{"compound": "Ga2AlP2Sb", "space_group": "I-4m2", "method": "PBEsol on HSE06 bands + SOC", "electron mobility (directional average, 300 K) [cm²/Vs]": 2025, "electron mobility (⊥ c, 300 K) [cm²/Vs]": 2140, "μ_n (∥ c, T = 300 K) [cm²/Vs]": 1794, "300 K hole mobility μ_p, avg. over crystal directions [cm²/Vs]": 836.2, "hole drift mobility μ_p (⊥ c, T = 300 K) [cm²/Vs]": 1014, "c-axis hole mobility at 300 K [cm²/Vs]": 480.6}
{"compound": "boron nitride (BN)", "space_group": "Fmm2, no. 42", "system": "under +4.5% shear between [001] and [100]", "method": "GFN1-xTB (tight binding)", "calculated band gap [eV]": 3.8, "experimental value": "unstrained BN (phase not stated): band gap = 6.4 eV (300 K, indirect)"}
{"compound": "cadmium(II) selenide (CdSe)", "space_group": "Fm-3m, no. 225", "system": "-2% equibiaxial strain in (001)", "method": "optB88-vdW", "mean atomic volume [A^3/atom]": 23, "experimental value": "unstrained CdSe (P63mc): volume = 28.05 Å³/atom (diffraction)"}
{"compound": "Cd2AlBiO6", "space_group": "R3, no. 146", "method": "DFT (PBEsol)", "mean atomic volume [A^3/atom]": 12}
{"compound": "Rb2NaCe3S6", "space_group": "C2/m, no. 12", "method": "PET-OMat-S (machine-learned potential)", "compression modulus [GPa]": 35}
{"compound": "cadmium carbodiimide (CdCN2)", "space_group": "I-42d, no. 122", "system": "-1.5% equibiaxial strain in (100)", "method": "hybrid DFT (HSE06)", "lattice constant c [Å]": 5.522, "mass density [g/cm³]": 3.716, "avg. NN distance r_NN [Å]": 1.465, "minimum first-shell coordination distance d_min of N [Å]": 1.221, "longest N bond length in the first coordination shell [Å]": 1.221, "ε_⊥ (normal to the (100) plane) [%]": 2.781}
{"compound": "CrGa2S4", "space_group": "P-3m1", "system": "+0.75% biaxial strain in the (0001) plane", "method": "rVV10", "remark": "without LO-TO splitting", "top zone-centre optical mode [1/cm]": 337}
{"compound": "Hg4MgS4Te", "space_group": "Imm2", "method": "DFT (PBEsol)", "remark": "without LO-TO splitting", "top zone-centre optical mode [1/cm]": 341}